Computed values

## ilmenite-type magnesium metagermanate
DFT (r2SCAN) results
magnetic moment: 0.00 μB/atom

## Ga2Ag2TeSe3 in C2
DFT (r2SCAN) results
bulk modulus: 54 GPa

## stannite ZnCu2SiTe4 in I-42m
r2SCAN+rVV10 results
hydrostatic piezoelectric coefficient: 0.0 pC/N
largest piezoelectric shear coefficient: 2.54 pC/N
largest coupling of a shear thickness vibration: 0.1 %

## Nb3TiO6 in R-3
r2SCAN+U results
magnetic moment: 0.00 μB/atom

## KLa2NbO6 in C2/m
hybrid DFT (HSE06) results
magnetic moment: 0.00 μB/atom

## InRb2Ge4As7 in Cm
r2SCAN, harmonic results
lowest optical phonon at Γ (negative if imaginary) by r2SCAN: 34 cm⁻¹
highest phonon at Γ without the LO shift by r2SCAN: 286 cm⁻¹
lowest phonon among the waves that double the cell (negative if imaginary) by r2SCAN: 18 cm⁻¹
most imaginary phonon (negative, or 0 if there is none) by r2SCAN: 0 cm⁻¹
top of the phonon spectrum by r2SCAN: 286 cm⁻¹
mean phonon frequency by r2SCAN: 146 cm⁻¹

## Ni2TiMg3 in Fd-3m
DFT (r2SCAN) results
phonon-limited resistivity at 300 K along the best direction in r2SCAN: 30.53 μΩ cm
ratio of the highest to the lowest resistivity by direction in r2SCAN: 1.00
phonon-limited resistivity at 77 K by Ziman's formula in r2SCAN: 3.35 μΩ cm
rise of the phonon-limited resistivity with temperature at 300 K in r2SCAN: 0.385 % per K
Drude lifetime of the electrons at 300 K in r2SCAN: 22.0 fs
plasma energy in r2SCAN: 2.70 eV

## Ni2Fe3 in P4/mmm
r2SCAN+rVV10 results
magnetic moment: 1.94 μB/atom
observed: Fe0.6Ni0.4 (alloy, Fm-3m): saturation moment per atom 1.673 μB (5 K, SQUID magnetometry)

## pyrochlore lutetium stannate
r2SCAN, quasi-harmonic to first order results
mean linear thermal expansion at 300 K by r2SCAN: 9.2 10⁻⁶/K
mean linear thermal expansion from 300 to 1000 K by r2SCAN: 10.34 10⁻⁶/K
mean Grüneisen parameter at 300 K by r2SCAN: 2.00
thermal pressure coefficient at 300 K by r2SCAN: 5.16 MPa/K
observed: linear thermal expansion coefficient 8.97 10⁻⁶/K (powder, 298 to 1273 K, high-temperature X-ray diffraction)

## Cd3Te2S(3 1 0) surface in Cmc2_1
r2SCAN+rVV10 results
surface energy: 0.38 J/m2

## MgAg2GeSe4 in I-4
DFT (r2SCAN) results
volume: 25.8 Å³/atom

## SrLaNiRuO6 in Pc
DFT (r2SCAN) results
free path beyond which half of the heat is carried at 300 K by the Boltzmann equation in r2SCAN: 61.9 nm
share of the heat-carrying phonons' scattering that is by four-phonon collisions at 300 K by the Boltzmann equation in r2SCAN: 5.7 %

## MoAlSi in I4mm
r2SCAN+rVV10, from the optical spectrum results
plasma energy of the free electrons: 3.47 eV

## Sb2S3 in P21/c
HSE06+D3 results
calculated least direct gap: 1.96 eV
density: 4.72 g/cm³
energy above competing phases: 43 meV/atom
observed: Sb2S3 (Pnma): smallest direct gap 1.72 eV (single crystal, direct, optical absorption), density 4.64 g/cm³ (288 to 298 K)

## FeTbB in P4/nmm
r2SCAN, for the best-conducting or the mean polarisation results
remark: above a zero of ε1 at 1.44 eV that is too damped to count
energy of the lowest plasmon for the best-conducting or the mean polarisation: 15.18 eV

## orthorhombic silicon diarsenide
strained cells' levels (r2SCAN, without spin-orbit coupling) results
holes' deformation potential: 3.3 eV

## DyB2C2 in P4/mbm
DFT-PBEsol results
bulk modulus: 192 GPa

## fluorite-type PtGa2 in Fm-3m
DFT (r2SCAN) results
shear modulus: 23 GPa
Young's modulus: 66 GPa

## SnFeCu6S8 in F-43m
DFT (r2SCAN) results
shear modulus: 24 GPa
Young's modulus: 66 GPa

## NdNi2Si2 in I4/mmm
r2SCAN+rVV10 results
formation energy: -0.84 eV/atom

## AlSm2S in Cmcm
DFT (r2SCAN) results
formation energy: -1.39 eV/atom

## monoclinic Cu2GeS3 in Cc, gap: own, wavelength: 589, thickness: 500
r2SCAN with independent particles and r2SCANh's gap, where absorption reaches 1 per μm results
photon energy at which absorption reaches 1 per μm: 1.23 eV

## Cu2BiKS3 in P-1
the Bethe-Salpeter equation for an X-ray absorption spectrum (on r2SCAN's bands) results
remark: at one of S's 6 sites
cross-section at the first peak of the S K edge by the Bethe-Salpeter equation: 0.21 Mb

## AgPd5Sc2 in Pbam
r2SCAN, from the optical spectrum results
plasma energy of the free electrons: 4.13 eV